Computed values

Calculations on stannite-type copper cadmium tin selenide (biaxially strained by +1% in the (001) plane) with PET-MAD-S 1.6 (machine-learned potential) yield an atomic volume of 24.8 Å^3/atom. In experiments on unstrained Cu2CdSnSe4 (I-42m), the volume is 24.26 Å³/atom (diffraction).
With SevenNet-0 (machine-learned potential), we obtain for GeSi2 in C2/m (biaxially strained by -3% in the (001) plane) an atomic volume of 20.6 Å^3/atom.
Calculations on CoPd in C2/m (-1% biaxial strain in the (100) plane) with DFT-PBE yield an atomic volume of 13.2 Å^3/atom.
With BLYP, we obtain for Ga5P4Sb in I-4m2 an atomic volume of 24.1 Å^3/atom.
Calculations on RuRhNi2Al4 in R-3m with SevenNet-0 (machine-learned potential) yield an atomic volume of 12.9 Å^3/atom.
Calculations on Ni3GeSi2 in Pm (uniaxial strain ε = +2% along [001]) with DFT-PBEsol yield an atomic volume of 11.8 Å^3/atom.
With SevenNet-0 (machine-learned potential), we obtain for Pd5Hg in P3m1 (-0.5% biaxial strain in the (11-20) plane) an atomic volume of 16.4 Å^3/atom.
Calculations on rock-salt magnesium sulfide in Fm-3m with DFT-r2SCAN yield an atomic volume of 17.6 Å^3/atom. Measurements on MgS (Fm-3m) find a volume of 17.61 Å³/atom (diffraction).
With DFT-PBEsol, we obtain for Nb4C3Hf in P63/mmc an atomic volume of 13.4 Å^3/atom.
With rVV10, we obtain for CsCl-type AuZn an atomic volume of 16.5 Å^3/atom. In the lab, it shows a volume of 15.58 Å³/atom (diffraction).
With PBE+D3(BJ), we obtain for CdGeAs4P2 in P-6m2 an atomic volume of 18.7 Å^3/atom.
With DFT-PBE, we obtain for ZrCrN2 in P-3m1 (remark: not the ground state) an atomic volume of 10.8 Å^3/atom.
With PET-OMat-S (machine-learned potential), we obtain for Ba2Zr2Hf3O12 in R-3 an atomic volume of 14.4 Å^3/atom.
Calculations on CsCl-type LiAu in Pm-3m with DFT-PBEsol (remark: doubtful) yield an atomic volume of 14.7 Å^3/atom.
With DFT-PBEsol, we obtain for TeSO6 in I4/mmm (external pressure of 7.5 GPa) an atomic volume of 11.0 Å^3/atom.
With DFT-PBE, we obtain for NiAuIn2 in P2/m (biaxially strained by -0.75% in the (100) plane) an atomic volume of 20.3 Å^3/atom.
With DFT (LDA), we obtain for AuSn4 in Ccce (uniaxial strain ε = +1.2% along [001]) an atomic volume of 24.3 Å^3/atom. Experimentally, unstrained AuSn4 (Aea2) has a volume of 24.84 Å³/atom (diffraction).
Calculations on body-centered cubic nickel with DFT (LDA) yield an atomic volume of 10.2 Å^3/atom. Experiment gives Ni (Fm-3m) a volume of 10.94 Å³/atom (diffraction).
Calculations on KNiV2O7 in P2/c with PBE+U yield an atomic volume of 12.6 Å^3/atom.
Calculations on ZnAl2Se4 in I-4 with DFT-PBE yield an atomic volume of 24.8 Å^3/atom. Measurements on it find a volume of 23.58 Å³/atom (diffraction).
Calculations on Nb3V2N5 in C2/m with DFT-PBE (remark: not the ground state) yield an atomic volume of 10.1 Å^3/atom.
With DFT-r2SCAN, we obtain for KAgBr2 in P-3m1 (external pressure of 3 GPa) an atomic volume of 26.9 Å^3/atom.
Calculations on AlNbO4 (aluminum niobate) in Cmmm (biaxially strained by +0.8% in the (010) plane) with MACE-MPA-0 (machine-learned potential) yield an atomic volume of 10.8 Å^3/atom.
Calculations on CuAu-ordered InGaSb2 (uniaxial strain ε = -1% along [110]) with PET-OMat-S (machine-learned potential) yield an atomic volume of 33.1 Å^3/atom.